[r2SCAN meta-GGA] W3O5 in P2_1/c, monoclinic: V/N = 12.6 Å³/atom
[r2SCAN meta-GGA] L10 MnIr in P4/mmm, tetragonal: V/N = 13.6 Å³/atom; vs experimental value: volume 13.53 Å³/atom (diffraction)
[r2SCAN+rVV10] LaBiSbO6 in C2/c: V/N = 13.9 Å³/atom
[r2SCAN+U] MnFe2IrO6 in P-1: V/N = 11.0 Å³/atom
[r2SCAN meta-GGA] LiAg2VO4 in Pc, monoclinic: V/N = 13.2 Å³/atom
[r2SCAN+U] Fe2VO5 in C2/c, monoclinic: V/N = 12.3 Å³/atom
[r2SCAN meta-GGA] WRu3 in Pmm2, orthorhombic: V/N = 14.1 Å³/atom
[r2SCAN meta-GGA] SrCu3 in R-3m, rhombohedral: V/N = 19.8 Å³/atom
[r2SCAN meta-GGA] Nb6C in P-3m1, trigonal: V/N = 16.9 Å³/atom
[r2SCAN meta-GGA] ZnAl2Se4 in Imma, orthorhombic: V/N = 21.4 Å³/atom; vs experimental value: ZnAl2Se4 (I-4): volume 23.58 Å³/atom (diffraction)
[r2SCAN+U] CoCrMoO4 in Imma, orthorhombic: V/N = 11.2 Å³/atom
[r2SCAN+rVV10] Ti2Ni3As4 in P-6m2, hexagonal: V/N = 14.9 Å³/atom